Calculated properties

## Pb3SnSe3Te (R3m)
DFT-r2SCAN results
energy of formation: -0.6 eV/atom

## LiGa3As2Te2 (P-4m2)
PET-OMat-S (machine-learned potential) results
energy of formation: -0.5 eV/atom

## Ge4PbC3 (P3m1), same cell size and shape as Ge4SnC3
DFT-r2SCAN results
remark: doubtful
density of states within about 0.2 eV of the Fermi level: 0.217 states/eV per atom

## ordered NaIn0.5Ga0.5S2 (I-42m)
DFT-PBEsol results
lowest optical phonon at the zone centre (negative if imaginary): 69.33 cm⁻¹
mean electronic relative permittivity: 4.611
long-wavelength refractive index (mean over directions): 2.147

## In4AlP4Sb (Imm2)
BEEF-vdW results
mean electron mass: 0.05 m_e

## Ti2TaVMn (Fmm2)
DFT-r2SCAN results
remark: doubtful
highest zone-centre vibration of the computed cell: 252.1 cm⁻¹

## rock salt TaC
DFT-r2SCAN results
density of states within about 0.2 eV of the Fermi level: 0.301 states/eV per atom
mean Fermi velocity: 9.940 10⁵ m/s
Drude plasma energy (mean over directions): 8.472 eV
resistivity times mean free path, ρλ (mean over directions): 6.931 10⁻¹⁶ Ω m²
measured: plasma energy 7.9 eV (fit to optical phase data)

## ordered CuIn0.5Al0.5Se2 (I-4), +1.5% biaxial strain parallel to (001)
DFT (LDA) results
energy relative to the unstrained cell: 2.173 meV/atom
mean in-plane stress, positive in tension: 1.097 GPa